According to r²SCAN, V2MoO8 (#35) (under biaxial strain of -1% in the (010) plane) has a unit cell dimension a of 3.619 angstrom, a unit-cell edge length b of 19.32 angstrom, a cell parameter along the c axis of 4.032 angstrom, a calculated density of 3.839 g/cc, a mean nearest-neighbour distance of 1.726 angstrom and a shortest bond length from V to its first coordination sphere of 1.601 angstrom. Experiment gives V2MoO8 (Cmm2) a = 3.62, b = 19.4, c = 4.13 Å (diffraction, on the paper's own axes).
At the vdW-DF3-opt2 level, C6H14N4O4S2 (#2) (under an applied pressure of 2 GPa) shows a calculated lowest direct bandgap of 2.386 eV.
According to AM05, TiCu3Al2 (#194) has a DOS near EF (about ±0.4 eV) of 0.461 states/eV per atom.
At the r²SCAN level, TaCu (#67) (lattice fixed to that of TaAu) shows a DOS near EF (about ±0.2 eV) of 0.807 states/eV per atom, an average Fermi velocity of 4.278 10⁵ m/s, a Hill shear modulus of 16.55 GPa, a VRH-averaged elastic modulus E of 44.42 GPa, a Hill-averaged Poisson ratio of 0.342 and a speed of sound (longitudinal, polycrystalline) of 2.447 km s⁻¹.
According to GGA-PBEsol, ordered Zn4Al0.5Ga0.5 (#12) (under biaxial strain of -0.5% in the (001) plane) has a volume of 14.6 Å^3/atom.
At the SevenNet-0+D3(BJ) (machine-learned potential) level, CH3N3O2S (#2) (remark: doubtful: it relaxed to a cell whose proportions differ from the given one's by over 8%) shows a volume of 10.9 Å^3/atom. In experiments on it, the volume is 11.45 Å³/atom (120 K, diffraction).
At the GGA-PBEsol level, LiRhSi2O6 (#146) shows an electron band mass of 2.23 m₀.
According to HSE12s, Li2RhGa (F-43m) (-1.2% biaxial strain in the (001) plane) has a calculated band gap Eg of 0.00 eV.
At the AM05 level, wurtzite AlAs (P63mc) shows a calculated lowest direct bandgap of 1.748 eV. In experiments on AlAs (F-43m), the smallest direct gap is 3.1 eV.
At the r²SCAN level, Be2HgZnTeSe3 (#8) (under biaxial strain of +0.8% in the (001) plane) shows a volume of 23.1 Å^3/atom.
At the r²SCAN level, ScCo2C (#180) shows a volume of 11.3 Å^3/atom.
According to r²SCAN, AgLuTe2 (#166) has an electron band mass of 0.28 m₀.
According to GGA-PBEsol, W4Ge3Si5 (Cm) (+1.2% biaxial strain in the (010) plane) has a DOS near EF (about ±0.4 eV) of 0.191 states/eV per atom, a strain energy of 6.641 meV/atom and an average in-plane normal stress (+ tensile, − compressive) of 6.127 GPa.
At the HSE level, Na2ZnSnSSe3 (#8) shows an electron band mass of 0.21 m₀.
According to r²SCAN, spinel In2CdS4 has an electron band mass of 0.14 m₀. In the lab, it shows an electron mass of 0.19 m_e (single crystal, density-of-states mass from Seebeck and Hall measurements).
According to GGA-PBEsol, Ni5Ga3 (Cmmm) has a calculated density of 9.129 g/cc, a mean nearest-neighbour distance of 2.435 angstrom, a unit cell dimension a of 6.661 angstrom, a unit-cell edge length b of 7.426 angstrom, a cell parameter along the c axis of 3.696 angstrom and a mean first-shell distance at the Ni site of 2.606 angstrom. In the lab, Ni5Ga3 (Cmmm) shows a = 6.72, b = 7.53, c = 3.77 Å (diffraction, on the paper's own axes).